* C11H6ClO3P (P-1, triclinic), external pressure of 1.5 GPa: PET-MAD-S 1.6+D3(BJ) (machine-learned potential) average volume per atom 10.1 Å3/atom; vs measured: C11H6ClO3P (P-1) at ambient pressure: volume 11.48 Å³/atom (143 K, diffraction)
* NaAgI6 (P-1), +1.5% biaxial strain in the (001) plane: DFT (r2SCAN) computed E_g 0.47 eV